First-principles data

Crystal & Symmetry & System & Theory & Remark & Mean atomic volume [Å³/atom] & observed \\
\hline
H4CuO2Cl2 & C2/m & - & r²SCAN & not the ground state; doubtful & 12 & H4CuO2Cl2 (Pmna): volume 12.57 Å³/atom (diffraction) \\
A15 Ti$_{3}$Ir & - & -3% biaxial strain in the (111) plane & GGA-PBEsol & - & 15 & unstrained Ti3Ir (Pm-3n): volume 15.71 Å³/atom (diffraction) \\
BN & P-6m2 & started as P-6m2 & r2SCAN+rVV10 & - & 9 & BN (F-43m): volume 5.91 Å³/atom (diffraction) \\
In2GaAlS5O & Cm & -2.4% uniaxial strain along [010] & r²SCAN & - & 19 & - \\
MgZnSe$_{2}$ & P3m1, no. 156 & - & GGA-PBEsol & - & 24 & - \\
AgCuCoGe & F-43m & at 10 GPa & GGA-PBEsol & - & 12 & - \\
ScInN2 & R-3m & - & LAK & - & 12 & - \\
Ag2W3O9 & P-3m1 & - & PET-OMAD-S (machine-learned potential) & - & 12 & - \\